Calculated properties

cubic TaPb2FeO6 (space group Fm-3m) by WC (remark: doubtful) -> largest spin moment on one atom 3.985 μB [experiment: TaPb2FeO6 (alloy, R3m): ordered moment = 3.08 μB (for Fe, 10 K, neutron powder diffraction)]
orthorhombic Ni4Sc5Si2P4 (space group Immm) by PBE -> largest spin moment on one atom 0.190 μB
alpha-trigermanium tetranitride, under uniaxial strain of +1% in the [0001] direction by HSE06@PBE -> calculated band gap 3.38 eV
monoclinic In3Sc2YN6 (space group C2) by PET-OMat-S (machine-learned potential) -> bulk modulus 164 GPa
hexagonal Nb4P2O (space group P-6m2) by PBEsol -> energy of formation -0.96 eV per atom
orthorhombic Sn2Si2Ge3C (space group Fmm2) by PET-OMat-S (machine-learned potential) -> energy of formation 0.25 eV per atom
cubic double perovskite GaSr2SbO6, -1% equibiaxial strain in (110) by rSCAN -> hole mass (harmonic mean over directions) 0.982 m_e
rhombohedral CdPbSeTe (space group R3m), under uniaxial strain of -1.6% in the [0001] direction by PET-OMat-S (machine-learned potential) -> energy relative to the unstrained cell 0.972 meV/atom, uniaxial stress, positive in tension -0.593 GPa
orthorhombic Hf3N2O3 (space group Cmcm), +2.25% axial strain along [001] at fixed cross-section by rev-vdW-DF2 -> calculated smallest direct gap 3.485 eV
cubic perovskite calcium titanium trioxide, external pressure of 6 GPa by PBEsol -> lattice constant a 3.811 Å, density 4.079 g/cm³, mean distance to the nearest neighbour 2.063 Å, shortest distance from Ti to its first shell of neighbours 1.905 Å, longest distance from Ti to its first shell of neighbours 1.905 Å, change in volume -2.911 % [experiment: CaTiO3 (Pnma) at ambient pressure: density = 4 g/cm³; CaTiO3 (cubic perovskite, Pm-3m) at ambient pressure: a = 3.897 Å (high-temperature phase, above about 1400 C)]
Sc4HgPb (space group P-6m2) by SevenNet-0 (machine-learned potential) -> bulk modulus 69 GPa
Y3Sc2Al3N8 (space group Cm) by PET-OMAD-S (machine-learned potential) (remark: without LO-TO splitting) -> top optical phonon 688 cm⁻¹
trigonal InAl2As2Bi (space group P3m1) by PBEsol -> energy of formation -0.13 eV per atom
trigonal ordered In0.75Sc0.25N (space group P3m1), using the In3AlN4 cell parameters by r²SCAN -> mean distance to the nearest neighbour 2.090 Å, mean distance from the Sc site to its 4 nearest neighbours 2.063 Å
trigonal Mg3GeZn2O6 (space group P3m1) by PBEsol -> volume 12.5 Å³ per atom
hexagonal InBiLa2O6 (space group P-6m2) by PBE -> energy of formation -2.42 eV per atom
tetragonal PbAlMn (space group P4/nmm) by PBEsol -> volume 18.1 Å³ per atom
trigonal Sn4HfS10 (space group P-3m1) by rVV10 -> energy of formation -0.74 eV per atom
La2YAlO6 (space group P-6m2) by PBE -> mean electron mass 0.45 electron masses
BaPbHf2O6 (space group P4/mmm), -0.8% biaxial strain in the (001) plane by r²SCAN -> mean electron mass 0.66 electron masses
Sr4Fe4O11 (space group Cmmm), -3% uniaxial strain along [001] by HSE06 -> largest spin moment on one atom 4.125 μB [experiment: unstrained Sr4Fe4O11 (Cmmm): ordered moment = 3.55 μB (for Fe, the largest, as the other Fe site stays paramagnetic)]
rhombohedral ordered AlSe0.5S0.5 (space group R3m) by PET-MAD-S 1.6+D3(BJ) (machine-learned potential) -> elastic constant C44 11.28 GPa, Poisson's ratio (Hill average) 0.258
SnVS2Se2, 2D slab by AM05 -> net moment 0.13 μB per atom
orthorhombic Al6W2Nb (space group C222) by MACE-MPA-0 (machine-learned potential) -> lowest optical phonon at the zone centre (negative if imaginary) -66.62 cm⁻¹
orthorhombic MgSiN2 (space group Pna21), -3% biaxial strain in the (100) plane by HSE06@PBE -> calculated smallest direct gap 6.165 eV [experiment: MgSiN2 (Pna21): smallest direct gap = 6.35 eV (film, optical transmittance)]
Nb2TiVO8 (space group Cm), -2.4% biaxial strain in the (001) plane by PBEsol -> longest distance from V to its first shell of neighbours 2.238 Å, strain normal to the (001) plane 1.945 %
tetragonal diindium pentatelluride (space group I4/m) by optB88-vdW -> hole mass (harmonic mean over directions) 0.291 m_e
trigonal Cu2CdO3 (space group P3m1) by SevenNet-l3i5 (machine-learned potential) -> volume 13.5 Å³ per atom
orthorhombic GaAl3Sb2As2 (space group Fmm2), +1.6% biaxial strain parallel to (001), zero out-of-plane strain by PBE -> mean distance to the nearest neighbour 2.587 Å, shortest distance from As to its first shell of neighbours 2.553 Å, longest distance from As to its first shell of neighbours 2.578 Å
tetragonal CdSrPF (space group P4/nmm) by rVV10 -> volume 20.6 Å³ per atom
rhombohedral SrBa2SeO6 (space group R-3), using the Ba2SrWO6 cell parameters by PBE0@PBE -> calculated band gap 4.72 eV
trigonal Cr2NaK3O8 (space group P-3m1), external pressure of 3 GPa by PBE -> lattice constant a 5.773 Å, lattice constant c 7.438 Å, density 2.879 g/cm³, mean distance to the nearest neighbour 1.913 Å, shortest distance from Cr to its first shell of neighbours 1.633 Å, longest distance from Cr to its first shell of neighbours 1.660 Å [experiment: Cr2NaK3O8 (hexagonal, P-3m1) at ambient pressure: density = 2.767 g/cm³; Cr2NaK3O8 (P-3m1) at ambient pressure: a = 5.857, c = 7.521 Å (X-ray diffraction)]